Computed values

Within r2SCAN, BaBi6O20P4 in P-1, No. 2 is found to have a B0 of 63 GPa.

ZrPt12In3 in P4/mmm was studied in r2SCAN, where its Bader volume averaged over Zr sites equals 11.3 Å^3, its Bader volume averaged over Pt sites equals 17.4 Å^3 and its Bader volume averaged over In sites equals 12.9 Å^3.

Ti3CaSr2O9 in Fmm2, No. 42 was studied in r2SCAN, where its E_form equals -3.44 eV per atom.

Rb3Sr(BO3)2 in P-3m1 was studied in r2SCAN, where its Sr 4d projected DOS at the Fermi level (states/eV per Sr atom) equals 0.10, its B 2p projected DOS at the Fermi level (states/eV per B atom) equals 0.002 and its O 2p projected DOS at the Fermi level (states/eV per O atom) equals 0.88.

Within r2SCAN, Zn2SiSe4 in I-42m, No. 121 is found to have an electron occupation of the 3d subshell per zinc atom of 10, a mean energy of the filled zinc 3d states measured from the valence band edge of -6.32 eV, an electron occupation of the 3p subshell per silicon atom of 2.3, an electron occupation of the 4p subshell per selenium atom of 4.8 and a mean energy of the filled selenium 4p states measured from the valence band edge of -2.31 eV.

Within r2SCAN, Ga5Au5Ba2 in Amm2, No. 38 is found to have a Bader volume averaged over Ba sites of 26.6 Å^3, a Bader volume averaged over Au sites of 25.8 Å^3 and a Bader volume averaged over Ga sites of 15.7 Å^3.

V3ScSr4O12 in I4/mmm, No. 139 was studied in r²SCAN+U, where its ΘCW equals 70 K.

Ag4Mg3Y in P4/mmm, No. 123 was studied in r2SCAN, where its plasma energy equals 5.86 eV, its square root of the mean-square Fermi velocity equals 7.86 ×10⁵ m/s, its ρ0 × λ equals 11.6 ×10⁻¹⁶ Ω m², its ωp,min equals 5.68 eV, its largest principal plasma frequency equals 6.21 eV and its ρλ along the most favorable axis equals 10.2 ×10⁻¹⁶ Ω m².

Within r2SCAN, Cu9SbAs2S12 in I-42m, No. 121 is found to have a Bader volume averaged over Cu sites of 13.5 Å^3, a Bader volume averaged over Sb sites of 19.9 Å^3, a Bader volume averaged over As sites of 15.9 Å^3 and a Bader volume averaged over S sites of 22.7 Å^3.

AgFe2Y5 in I4/mcm, No. 140 was studied in r2SCAN (remark: metallic, and in good metals electrons carry most of the heat), where its K/μ equals 3.18, its P-wave velocity VP equals 3.78 km s⁻¹, its shear wave velocity equals 1.78 km s⁻¹, its Debye-averaged speed of sound equals 2.00 km s⁻¹, its Debye characteristic temperature equals 203 K and its minimum lattice thermal conductivity κ_min equals 0.47 W/(m K).

Within r2SCAN, Sb3O4F in P21/c, No. 14 is found to have a modulus of rigidity of 17.3 GPa, a modulus of elasticity of 41.8 GPa, a Poisson's coefficient ν of 0.21, a ρ of 5.36 g/cm³, a bulk modulus of 22.8 GPa and a universal anisotropy of 0.80.

Within r2SCAN, WNi9Sn2 in P4/mmm is found to have a reflectance at 450 nm of 59 %, a reflectance at 550 nm of 57 %, a reflectance at 633 nm of 63 % and a reflectance at 650 nm of 64 %.

Within r²SCAN+rVV10, C14H12CoF2O6 in P21/c, No. 14 is found to have a hole mass mh along the layers of 8.8 mₑ, a hole DOS effective mass of 5.3 mₑ, a valence-band effective DOS at 300 K of 3e+20 cm⁻³, a VB1–VB2 splitting in the spin channel of the VBM of 0.00 eV and a depth of the opposite-spin valence-band top below the VBM of 0.66 eV.

C8H24N6NiO4 in P-1, No. 2 was studied in r²SCAN+rVV10, where its volume equals 7.9 Å³/atom. Experimentally, C8H24N6NiO4 (P-1) has a volume of 8.43 Å³/atom (296 K, diffraction).

Within r2SCAN, BaAgCu2F8 in I-4 is found to have a volume of 13.4 Å³/atom.

Ti2ZrTe4 in C2/m, No. 12 was studied in r²SCAN+rVV10, where its elastic tensor component C46 equals 7.2 GPa.

Ce2LaNa3S6 in C2/m, No. 12 was studied in r²SCAN+rVV10, where its E_form equals -2.10 eV per atom.

Eu2AlTiO6 in P21/c was studied in r2SCAN, where its volume magnetization μ0M equals 1.36 T and its spin polarization ratio at the Fermi level equals 100 %.

Within r2SCAN, Ir3LuB2 in P6/mmm, No. 191 is found to have a Lu 5d projected DOS at the Fermi level (states/eV per Lu atom) of 0.19, a Lu 4f projected DOS at the Fermi level (states/eV per Lu atom) of 0.002, an Ir 5d projected DOS at the Fermi level (states/eV per Ir atom) of 0.33 and a B 2p projected DOS at the Fermi level (states/eV per B atom) of 0.13.

Within HSE06, Eu2UF8 in I4/mmm is found to have a highest Eu on-site moment magnitude within atom-centered spheres of 6.67 μ_B and a highest U on-site moment magnitude within atom-centered spheres of 2.01 μ_B.

Within r2SCAN, Pt2MoTi in P4/mmm, No. 123 is found to have an average Ti Bader charge of 1.47 e, an average Mo Bader charge of 0.58 e and an average Pt Bader charge of -1.02 e.

In2CuSe2S2 in C2, No. 5 was studied in r²SCAN+rVV10, where its m(Cu) equals 0.19 μ_B, its m(Se) equals 0.07 μ_B and its m(S) equals 0.04 μ_B.

Within r2SCAN, Au2SiSb in R-3m, No. 166 is found to have an absorption cross section per unit volume of a small sphere in water from 400 to 700 nm of 7.2 μm²/μm³ and an absorption cross section per unit volume of a small sphere in water from 700 to 1350 nm of 1.7 μm²/μm³.

AmFrI3 in Cmcm, No. 63 was studied in r²SCAN+rVV10, where its m(Am) equals 6.71 μ_B.